## ZnGa2SnN4 (space group Pmm2), neutral vacancy on the gallium sublattice (VGa), 32-atom cell
HSE06 results
remark: doubtful
theoretical widest DOS gap near the Fermi level E_F: 0.616 eV

## Y6TaNbO14 (space group C2/m), neutral vacancy on the oxygen sublattice (VO) (site 4 of 5), 44-atom cell
HSE06 results
theoretical widest DOS gap near the Fermi level E_F: 2.418 eV
maximum local spin moment: 0.525 μ_B

## LaIn2BiSe4 (space group P2/m)
CAM-B3LYP results
remark: doubtful: differences from other cells or methods may come from unequal k-meshes, smearings or other settings
theoretical widest DOS gap near the Fermi level E_F: 2.779 eV
theoretical energy gap between occupied and unoccupied states: 2.779 eV

## SbAsS3 (space group Pnma), Hg substituting for Sb, 1 in 8
r2SCAN+D3(BJ) results
remark: doubtful: the cells may differ in a second way, such as a distortion that only some of them made, so their differences needn't come from the stated change
theoretical widest DOS gap near the Fermi level E_F: 1.518 eV
theoretical energy gap between occupied and unoccupied states: 0.000 eV
experiment: SbAsS3 (amorphous): optical gap = 1.93 eV (film, 298 K, indirect allowed Tauc fit, as-prepared, optical transmission)

## iron(III) titanate (Fe2TiO5) (space group C2/c), iron-site manganese (MnFe), 1 in 8
HSE06 results
theoretical widest DOS gap near the Fermi level E_F: 2.529 eV
theoretical energy gap between occupied and unoccupied states: 2.529 eV
total spin moment m_s of the cell: 1 μ_B
maximum local spin moment: 4.045 μ_B
experiment: undoped Fe2TiO5 (Cmcm): band gap = 2.2 eV

## GaVO4 (space group Cmcm), Ti substituting for V, 1 in 6
GGA-PBEsol results
theoretical widest DOS gap near the Fermi level E_F: 3.063 eV
theoretical energy gap between occupied and unoccupied states: 0.000 eV

## thortveitite-type indium digermanate (space group C2/m), germanium-site tantalum (TaGe), 1 in 8
HSE06 results
theoretical widest DOS gap near the Fermi level E_F: 3.614 eV
theoretical energy gap between occupied and unoccupied states: 0.000 eV
experiment: undoped In2Ge2O7 (C2/m): band gap = 4.43 eV

## stannite Cu2CdSiTe4 (space group I-42m)
r2SCAN+D3(BJ)-ATM results
theoretical widest DOS gap near the Fermi level E_F: 0.768 eV
theoretical energy gap between occupied and unoccupied states: 0.768 eV

## ScGa3Al2N6 (space group R3), nitrogen-site oxygen (ON) (site 2 of 4), 1 in 24
HSE06 results
theoretical widest DOS gap near the Fermi level E_F: 3.507 eV
theoretical energy gap between occupied and unoccupied states: 0.000 eV

## BaMnCO3F2 (space group P63/m)
r2SCAN+rVV10 results
theoretical widest DOS gap near the Fermi level E_F: 3.362 eV
theoretical energy gap between occupied and unoccupied states: 3.362 eV

## CaAl2Te4 (space group Cccm), tellurium-site arsenic (AsTe) (site 2 of 2), 1 in 16
HSE06 results
theoretical widest DOS gap near the Fermi level E_F: 1.948 eV
theoretical energy gap between occupied and unoccupied states: 0.000 eV

## In2GaP2As (space group Cm)
GGA-PBEsol results
theoretical widest DOS gap near the Fermi level E_F: 0.387 eV
theoretical energy gap between occupied and unoccupied states: 0.387 eV

## lanthanum sulfofluoride (LaSF) (space group Pnma), sulfur-site selenium (SeS), 12.5% Se
DD-r2SCANH results
theoretical widest DOS gap near the Fermi level E_F: 4.662 eV
theoretical energy gap between occupied and unoccupied states: 4.662 eV
experiment: undoped LaSF (tetragonal, PbFCl type, P4/nmm): optical gap = 3.0 eV (diffuse reflectance)

## Cu2ZnSnSe4 (space group I-42m)
HSE03 results
remark: doubtful
theoretical widest DOS gap near the Fermi level E_F: 0.527 eV
experiment: Cu2ZnSnSe4 (tetragonal (kesterite or stannite), I-4): band gap = 0.95 eV (300 K, spectroscopic ellipsometry)

## Cd2GeSe4 (space group I-4), neutral cadmium interstitial (Cd(i)), 35-atom cell
HSE06 results
theoretical widest DOS gap near the Fermi level E_F: 1.579 eV
theoretical energy gap between occupied and unoccupied states: 0.000 eV

## W2SSeTe2 (space group P3m1)
ωB97X results
theoretical widest DOS gap near the Fermi level E_F: 4.376 eV
theoretical energy gap between occupied and unoccupied states: 4.376 eV